First-principles data

Formula & Space group & Case & observed & Theory & Result \\
\hline
cubic Hf3N4 & I-43d & -1.2% uniaxial strain along [111] & unstrained Hf3N4 (I-43d): band gap 2.05 eV (soft X-ray absorption and emission spectroscopy) & GGA-PBEsol & theoretical minimum direct band gap 1.029 eV \\
BiS₄Tl₂Y & P2/m & - & - & GGA-PBEsol & bulk modulus B 50 GPa \\
Ba₆O₈Sn & Fm3̄m & - & - & SCAN0 & theoretical minimum direct band gap 3.684 eV \\
Co₂WZn & P4/mmm & - & - & GGA-PBEsol & elastic tensor component C13 184.2 GPa; elastic tensor component C33 290.2 GPa; elastic tensor component C44 158.3 GPa; νH 0.293; speed of sound (longitudinal, polycrystalline) 5.497 km s⁻¹; aggregate shear-wave velocity VS 2.972 km s⁻¹ \\